Crystal; Space group; System; Method; Calculated band gap [eV]; measured
AlGa3P4; P-43m; -; PBEsol+D3(BJ); 1.49; -
TaNbP2; Imm2; (010) surface, 10.0 Å film; DFT-PBE; 0.00; -
trigonal tellurium; P3_121; (0001) slab, thickness t = 10.0 Å; HSE03; 0.00; bulk Te (P3121): band gap = 0.33 eV (298 K)
InGaS2; P6_3mc; 2D sheet, layer count 3; optB88-vdW; 1.14; -
rock-salt zinc(II) oxide; -; -; DFT (LDA); 0.73; ZnO (hexagonal): band gap = 3.3 eV (4 K, direct)
MgZn2O3; Imm2; (010) slab, thickness t = 4.9 Å; HSE06@PBE; 3.51; MgZn2O3 (alloy, P63mc): band gap = 3.99 eV (film, optical transmission)
SnPb3Se4; Pm-3m; -; HSE03; 0.00; -
PbSnSTe; Pmmn; (100) surface, 4.4 Å film; DFT-PBE; 0.64; -
indium monosulfide; P6_3/mmc; 2D sheet, layer count 2; DFT-HSE06; 2.30; bulk InS (β, orthorhombic, Pnnm): band gap = 2.07 eV (indirect)
In3GaSe3S; Pm; -; HSE06@PBE; 1.05; -
NiAuSn2; P-3m1; (11-20) surface, 10.4 Å film; RPBE; 0.00; -
Sc2GaAl3N6; C2/m; -; PBE0; 3.75; -
Na4H3F; P4/mmm; (110) slab, thickness t = 7.2 Å; HSE06@PBE; 4.34; -
Sn2SeTe; R-3m; (11-20) slab, thickness t = 4.3 Å; HSEsol; 1.59; -
MgBe3O4; P3m1; -; DFT-PBE; 4.68; -
Janus SnSSe; P3m1; -; DFT-HSE06; 1.44; SnSSe (alloy, P-3m1): band gap = 1.59 eV (nanostructure, diffuse reflectance)